Simulation summary

At the GFN1-xTB (tight binding) level, In$_6$As$_5$Sb (space group P$\bar{4}$m2, No. 115) shows a volume of 29.2 Å³ per atom. At the r²SCAN level, KNa4Br5 (space group R-3m) shows a volume of 28.1 Å³ per atom. In experiments on ZrN (Fm-3m), the volume is 11.99 Å³/atom (diffraction). At the vdW-DF3-opt1 level, rock-salt zirconium nitride (space group Fm$\bar{3}$m, No. 225) shows a volume of 11.9 Å³ per atom. According to PBEsol, ordered Cd$_{0.2}$Hg$_{0.8}$Se (space group I$\bar{4}$, No. 82) has a volume of 28.7 Å³ per atom. At the PBEsol level, MgScInSi (magnesium scandium indium silicide) (space group Pmmm, No. 47) shows a volume of 19.0 Å³ per atom. At the r²SCAN level, Li$_2$AcBSe$_3$S (space group Cm, No. 8) shows a volume of 21.2 Å³ per atom. At the PET-MAD-S 1.6 (machine-learned potential) level, SiGe3 (space group Cmcm) shows a volume of 22.1 Å³ per atom. According to MS0, ordered Zr$_{0.5}$Ti$_{0.5}$NiGe$_2$ (space group P4mm, No. 99) (under 5 GPa) has a volume of 14.5 Å³ per atom. At the rVV10 level, BiSbSeTe2 (space group P2/m) shows a volume of 33.1 Å³ per atom. According to HSE06, AgCu$_2$AsTe$_4$ (space group I$\bar{4}$2m, No. 121) ((001) in-plane biaxial strain of +1.6%) has a volume of 28.5 Å³ per atom. At the PET-OMat-S (machine-learned potential) level, La$_3$Fe$_6$Si$_2$Ge (space group C2/m, No. 12) shows a volume of 18.7 Å³ per atom. According to PET-OMAD-S (machine-learned potential), In2Al5As6Sb (space group R3m) has a volume of 25.1 Å³ per atom. At the HSE06 level, intermetallic ZrPtAl (space group P$\bar{6}$2m, No. 189) shows a volume of 17.6 Å³ per atom. According to r²SCAN, intermetallic Ta$_2$MnFeRu$_4$ (space group I4/mmm, No. 139) has a volume of 14.6 Å³ per atom. According to PBEsol, CsRbAgSb (space group Ama2) (-1.5% biaxial strain in the (001) plane) has a volume of 37.6 Å³ per atom. At the MACE-MPA-0 (machine-learned potential) level, Sc2SiO2 (space group I4/mmm) shows a volume of 15.9 Å³ per atom. According to N12-SX, Ca$_2$MgNSb (space group P4/mmm, No. 123) has a volume of 20.4 Å³ per atom. At the HSE06 level, intermetallic Ag$_2$In (space group Cmcm, No. 63) shows a volume of 19.3 Å³ per atom. When ScBiO3 (C2) is measured, the volume is 13.73 Å³/atom (diffraction). According to HSE06, ScBiO$_3$ (scandium bismuth oxide) (space group Cc, No. 9) has a volume of 13.8 Å³ per atom. At the r²SCAN+SOC level, TaP (space group I41md) (-0.8% biaxial strain in the (001) plane) shows a volume of 15.6 Å³ per atom. At the PET-OMat-S (machine-learned potential) level, IrCo3Al4 (space group P4/mmm) shows a volume of 12.2 Å³ per atom. At the BLYP level, L21 TiCo$_2$Al shows a volume of 12.8 Å³ per atom. According to HSE06, intermetallic Zr$_3$Ir$_2$PdAl$_3$ (space group P$\bar{6}$2m, No. 189) has a volume of 17.3 Å³ per atom. In experiments on unstrained PtIn2 (Fm-3m), the volume is 21.48 Å³/atom (diffraction). At the BLYP level, damiaoite (PtIn$_2$) ((111) in-plane biaxial strain of -2.4%) shows a volume of 23.7 Å³ per atom. At the HSE06 level, ordered Zn$_{0.5}$Cd$_{0.5}$S$_{0.5}$Se$_{0.5}$ (space group Cm, No. 8) shows a volume of 24.3 Å³ per atom. According to r²SCAN+D3(BJ)-ATM, HfSnS$_4$ (hafnium tin sulfide) (space group P2/m, No. 10) has a volume of 23.1 Å³ per atom. According to MACE-MPA-0 (machine-learned potential), PdMn$_3$B$_2$ (palladium manganese boride) (space group Fmm2, No. 42) has a volume of 9.8 Å³ per atom. According to EAM (force field), intermetallic TiMg (space group P4/nmm, No. 129) has a volume of 20.1 Å³ per atom. According to WC, ordered Mg$_{0.5}$Zn$_{1.5}$GeO$_4$ (space group R$\bar{3}$m, No. 166) has a volume of 10.4 Å³ per atom. In the lab, Cr2Se3 (R-3) shows a volume of 19.49 Å³/atom (diffraction). According to PET-OMat-S (machine-learned potential), Cr2Se3 (space group R-3c) has a volume of 20.1 Å³ per atom. At the HSE06 level, In$_2$Ga$_3$AsBi$_4$ (space group R3m, No. 160) shows a volume of 32.7 Å³ per atom. At the HSE06 level, LiCuAl$_2$Se$_4$ (lithium copper aluminum selenide) (space group I$\bar{4}$2m, No. 121) shows a volume of 22.3 Å³ per atom.